HSE run on Ba3SrTa2O9 [P-3m1], -1.2% biaxial strain in the (10-10) plane finished: volume = 15.3 Å³ per atom; vs experimental value: unstrained Ba3SrTa2O9 (P63/mmc): volume 16.34 Å³/atom (diffraction)
HSE run on chalcopyrite zinc silicon diarsenide, at 1 GPa finished: theoretical smallest direct gap = 1.773 eV; vs experimental value: ZnSiAs2 (I-42d) at ambient pressure: smallest direct gap 2.13 eV (300 K, A transition, electroreflectance)
r²SCAN run on LaCu2BiO2Te2 [No. 99] finished: volume = 20.1 Å³ per atom
rMS-RPBEl run on VCrC (vanadium chromium carbide) [No. 156] finished: volume = 10.2 Å³ per atom